Simulation summary

r2SCAN+D3(BJ) predicts that C_N (next to 2 In, 2 Sc and 2 Y) in monoclinic YSc4In3N8 [C2/m, no. 12] (1/16 substitution) has a net magnetic moment of the simulation cell (spin only) of 0.914 Bohr magnetons and a largest atomic spin magnetic moment of 0.383 Bohr magnetons. r²SCAN predicts that the (11-20) face of trigonal ZrTi2Pt3Si3 [P3m1, no. 156] (d_slab = 8.4 Å) has a γ_surf of 2.19 J/m^2. GGA-PBEsol gives Al_Sn (site 2 of 3) in orthorhombic La2PdCu3Sn4 [C222, no. 21] (1/12 substitution) an energy of substitution of 0.03 eV. HSEsol predicts that the (100) face of tetragonal Mg5STe4 [I-4m2, no. 119] (d_slab = 4.5 Å) (remark: doubtful: the cells may differ in a second way, such as a distortion that only some of them made, so their differences needn't come from the stated change) has an E_vac − E_CBM of 3.01 eV. HSE06+D3 gives an atomically thin sheet of rhombohedral MgTe [R-3m, no. 166] (2 ML) a computed lowest direct bandgap of 3.634 eV. Measurements on bulk MgTe (F-43m) find a band gap of 3.6 eV. PET-OMat-S (machine-learned potential) predicts that the (100) face of monoclinic Fe3Ni7 [C2/m, no. 12] (d_slab = 12.4 Å) has a γ_surf of 2.41 J/m^2. PET-OMAD-S (machine-learned potential) predicts that the (10-10) face of hexagonal Mg3Sc3CuGe2 [P-62m, no. 189] (d_slab = 12.1 Å) has a γ_surf of 1.29 J/m^2. MS0 predicts that an atomically thin sheet of rhombohedral CrSb3S8 [R-3m, no. 166] (thickness 1 layer) (remark: doubtful: it includes the strain energy of another functional's geometry) has a ΔE_f of -0.31 eV per atom. LDA predicts that hexagonal Sr3Ni [P6_322, no. 182] has a computed bandgap of 0.00 eV. optPBE-vdW gives Si substituting for C in V3GaC [Cmcm] (1 in 6) (remark: doubtful: it includes the strain energy of another functional's geometry) an energy of substitution of 3.39 eV. SOGGA predicts that the (010) face of orthorhombic BaPd5Ga2 [Immm, no. 71] (d_slab = 10.6 Å) has a vacuum work function of 3.84 eV. EAM (force field) gives the (110) face of orthorhombic Pd5Ag3 [Fmmm, no. 69] (d_slab = 6.8 Å) a γ_surf of 1.26 J/m^2. GGA-PBEsol gives orthorhombic Lu2S2Te [Immm, no. 71] a lowest zone-centre optic mode frequency (negative when imaginary) of 34.33 cm⁻¹. r2SCAN+D3(BJ)-ATM predicts that the (010) face of orthorhombic VWAsP [Pmn2_1, no. 31] (d_slab = 5.7 Å) has a γ_surf of 2.42 J/m^2. HSE12 predicts that neutral Ge_C in hexagonal Hf4C2SiGe [P-6m2, no. 187] (32-atom supercell) has a near-Fermi-level density of states (DOS, window half-width ≈ 0.4 eV) of 0.282 states/eV per atom. GGA-PBEsol gives Au substituting for Ti in ramsdellite TiO2 [Pnma] (1 in 8) an energy of substitution of 10.45 eV.